Formula  Symmetry  System  experiment  Theory  Remark  Result
ordered Rb₀.₈K₀.₂I  I4/mmm, #139  -  -  DFT-HSE06  -  volume 50.5 Å³/atom
ordered Ga₀.₄Al₀.₆Sb₀.₂P₀.₈  Cm, #8  -  -  DFT-HSE06  -  energy of mixing from Ga2Al3Sb5 and Ga2Al3P5 in the Cm structure 24.43 meV/atom
CaAg2SiSe4  I222  (100) surface, 3.5 Å film  -  DFT-HSE06  -  calculated band gap 2.84 eV
HfTiGe2O8  Cm  neutral Ge interstitial, 36-atom cell, from the pure elements  -  SevenNet-l3i5 (machine-learned potential)  -  formation energy 3.63 eV
9R-BaGeO₃  -  -  -  SevenNet-0 (machine-learned potential)  -  elastic constant C44 38.96 GPa; highest zone-centre vibration of the computed cell 642.5 cm⁻¹; Poisson's ratio (Hill average) 0.274; longitudinal speed of sound in a polycrystal 5.306 km/s; transverse speed of sound in a polycrystal 2.960 km/s; elastic Debye temperature 410.2 K
MgSc₂In  Fm3̄m, #225  Ca on the Mg site, sublattice concentration 1/8  -  DFT-PBEsol  -  substitution energy 0.95 eV
TaAu₅  P4/mmm, #123  -  -  DFT-r2SCAN  -  lattice constant a 2.934 Å; lattice constant c 12.18 Å; density 18.46 g/cm³; mean distance to the nearest neighbour 2.882 Å; shortest distance between two atoms 2.848 Å
SrAg₂SnS₃Se  P1, #1  Bi on the Sn site, sublattice concentration 1/4  -  r2SCAN-L  -  calculated widest gap near the Fermi level 0.439 eV; calculated gap between filled and empty levels 0.000 eV
SrPtZn  P6₃/mmc, #194  (112̄0) surface plane, t_film = 8.7 Å  -  DFT-PBEsol  -  work function 3.28 eV
ordered Sr₀.₅Ca₀.₅UO₄  P2/m, #10  -  -  MACE-MPA-0 (machine-learned potential)  -  formation energy -3.38 eV/atom
Mn2Au3Al  P4mm  -  -  WC  -  density of states within about 0.4 eV of the Fermi level 0.503 states/eV per atom; spin polarisation near the Fermi level -38.84 %; largest spin moment on one atom 4.142 μB
Y₂CoAl  P4/mmm, #123  Hg on the Al site, sublattice concentration 1/8  -  DFT-PBEsol  -  density of states within about 0.4 eV of the Fermi level 0.625 states/eV per atom; spin polarisation near the Fermi level 0.15 %; net spin moment of the cell 4.725 μB; largest spin moment on one atom 0.889 μB
TeI4  P-1  -  -  HSE06+D3(BJ)  -  calculated widest gap near the Fermi level 1.804 eV; calculated gap between filled and empty levels 1.804 eV
Cs₁₀AgAuO₄Te₂  I4/mmm, #139  -  -  MS2  doubtful  hole mass (harmonic mean over directions) 2.002 m_e
Co2SiGe  Cm  -  -  DFT (LDA)  -  density of states within about 0.4 eV of the Fermi level 0.635 states/eV per atom
Sc2Si2O7  P21/c  -  Sc2Si2O7 (C2/m): volume = 11.47 Å³/atom (diffraction)  DFT-PBEsol  -  volume 11.4 Å³/atom
TiW₇  Im3̄m, #229  neutral vacancy on the W sublattice (next to 2 Ti and 6 W), 32-site supercell  -  LAK  -  density of states within about 0.4 eV of the Fermi level 0.545 states/eV per atom
Sr₂Sc₂O₅  C2/m, #12  (010) surface plane, t_film = 8.2 Å  -  BLYP  -  calculated band gap 3.29 eV
KMnF₂Cl₂  C2/m, #12  neutral vacancy on the K sublattice, 24-site supercell  -  DFT-PBEsol  not the ground state  net spin moment of the cell 15 μB; largest spin moment on one atom 3.125 μB
HfSn4S9Se  -  neutral Se-on-S antisite (site 3 of 9) in a sheet, 30-atom cell  -  DFT-r2SCAN  -  electron affinity 5.58 eV
LaAsO₄  I4₁/a, #88  Ge on the As site, sublattice concentration 1/4  -  DFT-r2SCAN  -  substitution energy 1.38 eV
HoAu2Si2  I4/mmm  -  -  MACE-MPA-0 (machine-learned potential)  -  volume 18.6 Å³/atom
Y₅NiAu₄  P4/mmm, #123  (101) surface plane, t_film = 13.8 Å  -  HISS  -  work function 3.49 eV
ordered Sr₁.₅Ca₀.₅Zn  P4/mmm, #123  (110) surface plane, t_film = 10.9 Å  -  HSE12s  -  work function 2.73 eV